Calculations on Ni$_{2}$Al$_{2}$Ge (P$\bar{3}$m1) with PBEsol yield an electron-phonon resistivity at 300 K of 8 μΩ·cm.

With r²SCAN, we obtain for YPd$_{2}$Si$_{2}$ (I4/mmm) an electron-phonon resistivity at 300 K of 14 μΩ·cm.

With r²SCAN, we obtain for MoAlB MAB phase (Cmcm) an electron-phonon resistivity at 300 K of 22 μΩ·cm. In the lab, it shows a resistivity of 64 μΩ cm (single crystal, 300 K).

With PBEsol, we obtain for Zr$_{2}$AsN (P6$_{3}$/mmc) an electron-phonon resistivity at 300 K of 18 μΩ·cm.